When α-sodium molybdate is calculated with r2SCAN+U+rVV10, the volume is 13.1 Å³ per atom. Experiment gives Na2MoO4 (Fd-3m) a volume of 13.50 Å³/atom (298 K, diffraction).
When the (20-21) surface of PtIn (P63/mmc) is calculated with r2SCAN, the electron work function is 4.29 eV.
When Cd2MgS4Zn (I-42m) is calculated with r2SCAN, the high-frequency dielectric constant ε_∞ (r2SCAN) is 4.97.
We ran r2SCANh on CuMg23W7ReO48 (P1) and found that its bandgap calculated with spin–orbit coupling (SOC) is 1.34 eV, its mass per unit volume is 5.87 g/cm3 and its signed distance to the hull of all other phases (positive above) is 70 meV per atom.
We ran r2SCAN on Ag5O8V2 (P-4) and found that its maximum on-site magnetic moment is 0.19 Bohr magnetons, its μ_0M_s is 0.05 T, its unsigned degree of spin polarisation at E_F is 59 % and its energy of the lowest non-ferromagnetic order relative to the ferromagnetic state is 7 meV per magnetic atom.
We ran r2SCAN on Li2Y3CoC3 (P42/mmc) and found that its maximum on-site magnetic moment is 1.40 Bohr magnetons, its μ_0M_s is 0.00 T, its unsigned degree of spin polarisation at E_F is 0.00 % and its energy of the lowest non-ferromagnetic order relative to the ferromagnetic state is -195 meV per magnetic atom.
We ran r2SCAN on BaCaSc6Au8Ge8 (P3) and found that its elastic shear modulus is 38 GPa and its E is 100 GPa.
We ran r2SCAN on the (1 1 0) face of Ni5Pt4 (I4/mmm) and found that its E_surf is 1.94 J m-2.
We ran r2SCAN+rVV10 on Sb2ZnZr5 (Cmcm) and found that its net magnetic moment μ is 0.00 μ_B/atom.
When GdLi2N3Si (C2/m) is calculated with HSE06, the calculated electronic band gap is 3.30 eV.
When FeSnV (F-43m) is calculated with r2SCAN, the mass per unit volume is 7.06 g/cm3, the signed distance to the hull of all other phases (positive above) is 181 meV per atom, the cohesive energy E_c is 4.13 eV per atom and the N(E_F) is 0.53 per eV per atom.
We ran r2SCAN on As9Bi7O24 (P1) and found that its mass per unit volume is 6.49 g/cm3, its signed distance to the hull of all other phases (positive above) is 54 meV per atom and its cohesive energy E_c is 4.03 eV per atom.